W<sub>2</sub>CoRh (P1), P1 ordering, 50% unlike pairs by PET-OMat-S (machine-learned potential) -> volume per atom 14.1 A^3/atom
ZrSi4C5 (P3m1) by PET-MAD-S 1.6 (machine-learned potential) -> volume per atom 11.5 A^3/atom
silicon(IV) sulfide (C2/m) by SOGGA -> volume per atom 16.6 A^3/atom; vs lab value: SiS2 (I-42d): volume 21.34 Å³/atom (diffraction)
cubic lanthanum aluminum oxide, -1% equibiaxial strain in (001) by DFT (LDA) -> volume per atom 10.4 A^3/atom; vs lab value: unstrained LaAlO3 (Pm-3m): volume 11.08 Å³/atom (diffraction)
TeSe<sub>3</sub>O (P1), under an applied pressure of 1 GPa by DFT-PBEsol -> volume per atom 22.8 A^3/atom
Mn<sub>6</sub>NiAl (Pm-3) by r2SCAN+rVV10 -> volume per atom 14.2 A^3/atom
La4Sc3InO12 (P-1) by MACE-MPA-0 (machine-learned potential) -> volume per atom 13.8 A^3/atom
chromium gallium carbide MAX phase, -3% equibiaxial strain in (0001) by DFT-PBEsol -> volume per atom 10.3 A^3/atom
C<sub>7</sub>H<sub>8</sub>Te (P2<sub>1</sub>) by r2SCAN+D3(BJ) -> volume per atom 11.4 A^3/atom
V<sub>5</sub>Sb<sub>4</sub> (I4/m) by DFT-r2SCAN -> volume per atom 18.6 A^3/atom
MgPb3TeS2Se (P1) by PET-MAD-S 1.6 (machine-learned potential) -> volume per atom 27.7 A^3/atom
M'-yttrium orthotantalate (P2/c) by SevenNet-l3i5 (machine-learned potential) -> volume per atom 12.7 A^3/atom; vs lab value: volume 12.21 Å³/atom (diffraction)
MnFe<sub>3</sub>S<sub>4</sub> (P-42m) by DFT-HSE06 -> volume per atom 22.2 A^3/atom
ThPb (P4/mmm) by DFT-PBEsol -> volume per atom 28.9 A^3/atom; vs lab value: ThPb (I41/amd): volume 29.15 Å³/atom (diffraction)
monoclinic lanthanum orthotantalate by MACE-MPA-0 (machine-learned potential) -> volume per atom 14.0 A^3/atom; vs lab value: volume 13.63 Å³/atom (diffraction)
CoPd<sub>4</sub>In<sub>3</sub> (P2/m), -0.8% equibiaxial strain in (001) by DFT-PBEsol -> volume per atom 15.8 A^3/atom